DFT results

r2SCAN+rVV10 gives the (10-1) surface of TaOI2Br [Cm] a surface energy per unit area of 0.1 J/m^2.

HSE06 gives FeIn2O5H [P3m1] a calculated bandgap of 3.1 eV.

r2SCAN predicts that Mn4Ti5 [C2/m] has a formation energy from the elements of -0.1 eV per atom.

As measured, AlNb3 (Pm-3n) has a formation enthalpy of -77 kJ/mol (powder, 298 K, Knudsen effusion vapour pressure). PBEsol gives A15 AlNb3 [Pm-3n] a formation energy from the elements of -0.2 eV per atom.

r2SCAN gives Ni2CuTe4 [Fd-3m] a volumetric mass density of 7.28 g/cm3, an atomisation energy per atom of 3.37 eV per atom and a density of states at the Fermi level of 0.51 per eV per atom.

r2SCAN predicts that Al2Mn5Si3 [P4/mmm] has a formation energy from the elements of -0.2 eV per atom.

r2SCAN+U gives Ni3P2O8 [Cmce] an incompressibility of 168 GPa.

HSE06 gives BaCo2O4 [Cmc21] a calculated bandgap of 2.9 eV.

HSE06 predicts that Sc2TlK3S6 [C2/m] has an average volume per atom of 24 Å³/atom.

r2SCAN predicts that the (01-12) surface plane of Ti2C3N6 [R-3c] has a surface energy per unit area of 0.4 J/m^2.

r2SCAN+U gives ZnCo2O4 [Fd-3m] an incompressibility of 229 GPa.

r2SCAN predicts that Zn11Zr [Pm-3m] has an average volume per atom of 15 Å³/atom.

r2SCAN gives ZnNi2Fe [Fm-3m] a maximum local magnetic moment of 3.16 μB, a saturation magnetization of 1.08 T, an absolute spin polarisation at the Fermi level of 68 % and a FM stabilisation energy against the most favourable competing order of 13 meV per magnetic atom.

r2SCAN gives the (0001) surface of K2GeSiB6 [R3m] (remark: may be polar) a surface energy per unit area of 0.9 J/m^2.

r2SCAN+U+rVV10 predicts that SnCrF7 [P21/c] has a calculated min. direct gap of 2.96 eV.

r2SCAN predicts that Al3FeMnSi [P42/mnm] (without spin polarization) has a shear modulus of 136 GPa and a Young's modulus (Y) of 324 GPa.

r2SCAN predicts that Ni4LiO8 [F-43m] has a net magnetic moment μ of 0.1 μB per atom.

r2SCAN+U gives CoMgCuO3 [P21/m] an average volume per atom of 10 Å³/atom.

r2SCAN+rVV10 predicts that Ge3C3Sb2 [P3m1] has an average volume per atom of 16 Å³/atom.

PBEsol predicts that Al5Be20CoFe4 [I-4] has a volumetric mass density of 3.77 g/cm3, an energy relative to competing phases of 0 meV atom⁻¹ and a density of states at the Fermi level of 0.57 per eV per atom.

r2SCAN+U predicts that low-temperature orthorhombic NiLa2O4 has a formation energy from the elements of -3.0 eV per atom.

r2SCAN gives RuLaSiO5 [C2/c] an average volume per atom of 12 Å³/atom.

r2SCAN+U gives CaFe2O3 [Pmmn] a shear modulus of 63 GPa and a Young's modulus (Y) of 160 GPa.

r2SCAN predicts that AuCoO2 [P63/mmc] has a net magnetic moment μ of 0.0 μB per atom.